Simulation summary

Within PBE0@PBE, the (001) facet of LuNaO₂ [I4₁/amd] (t_film = 7.5 Å) is found to have a CBM depth below vacuum of 1.0 eV.
BiLi₂LuS₄ [C2/m] was studied in PBEsol, where its minimum optical phonon frequency ω_min at the Γ point (imaginary modes negative) equals 60.43 1/cm.
Within PET-OMat-S (machine-learned potential), SnGe [Pmma] is found to have a formation energy of 0.1 eV per atom.
Within PBEsol, the (010) facet of BiCuS₂ [Pnma] (t_film = 9.7 Å) is found to have an ionization potential of 4.8 eV.
Within r2SCAN, the (11-20) surface of akimotoite (MgSiO3) [R-3] (9.4 Å film) is found to have a computed direct band gap of 4.381 eV. Experiment gives bulk MgSiO3 (enstatite, Pbca) a band gap of 8.8 eV (300 K, normal-incidence specular reflectance).
An Y_{Sc}⁰ center in In₂N₄ScY [P4/mmm] (pure-element reservoirs, 32-atom supercell) was studied in PBEsol, where its formation energy E_f equals 0.3 eV.
Within LDA, CaINiP [R3m] is found to have a computed band gap E_g of 0.0 eV.
Within PBE, the (010) facet of CHf₂N₂Ti [Imm2] (t_film = 6.8 Å) is found to have a specific surface energy of 1.5 J/m^2.
ordered Ba₀.₅Sr₀.₅TiO₃ [P4mm] was studied in SevenNet-0 (machine-learned potential), where its cell volume per atom equals 13 Å³ per atom.
Ti2SSe3 [P3m1] was studied in LDA, where its average DOS within approximately ±0.4 eV of the Fermi level equals 0.303 states/eV per atom.
Within PET-MAD-S 1.6 (machine-learned potential), ordered Si₁.₅Ge₀.₅C [I4̄m2] is found to have a K_0 of 163 GPa.
rock-salt gallium mononitride was studied in PBEsol, where its cell volume per atom equals 9 Å³ per atom. In experiments on GaN (P63mc), the volume is 11.52 Å³/atom (diffraction).
Within PBE+D3, a Se_{S} center in BiCl₂CuS [Cmcm] (substitution level 1/6) (remark: doubtful: it includes the strain energy of another functional's geometry) is found to have a substitutional energy of 0.5 eV.
Within PBE, a neutral Te vacancy (site 4 of 4) in W3MoSe4Te4 [P3m1] (36-atom cell) is found to have a computed occupied-unoccupied gap of 0.000 eV.
The (100) facet of Fe₂PdPt [I4/mmm] (t_film = 5.7 Å) was studied in PBEsol, where its magnetic moment equals 1.7 Bohr magnetons per atom.
Within PBEsol, the (001) facet of rock-salt potassium iodide (t_film = 18.0 Å) is found to have a CBM depth below vacuum of 1.9 eV. Experiment gives KI (Fm-3m) an electron affinity of 1.1 eV.